Simulation summary

crystal; space group; system; method; remark; computed band gap [eV]; experiment
V₂CO; R3m; -; LDA; -; 0.00; -
RbBiS₂ (rubidium bismuth sulfide); R3m; -; PBEsol+D3(BJ); -; 1.33; RbBiS2 (R-3m): band gap 1.36 eV (300 K, thermal gap)
Zn₃Sb₆SeS₂; Cm; -; rVV10; doubtful: it relaxed to a cell whose proportions differ from the given one's by over 8%; 0.18; -
Cd₂GeS₄; I4̄; -; RS-DDH; -; 3.03; -
BeZnSe₂ (beryllium zinc selenide); Pna2₁; at 6 GPa; mBJ; -; 3.87; -
ordered K₂S₀.₅Se₀.₅; R3̄m; -; PBEsol; -; 2.18; -
NiAs-type magnesium selenide; -; -; AM05; -; 2.31; MgSe (zinc blende, F-43m): band gap 4.05 eV (300 K)
V-Cr compound VCr; C2/c; -; HSEsol; -; 0.00; -
Sr2Cu3Sn; R-3m; -; HSE06; -; 0.00; -
Ag-Cu compound AgCu; Pmma; -; HSEsol+SOC; -; 0.00; -
LaYSc₂Au₄In₄; C2/m; -; vdW-DF2; -; 0.00; -
PdAuAgCu; P4mm; -; HSE06; -; 0.00; -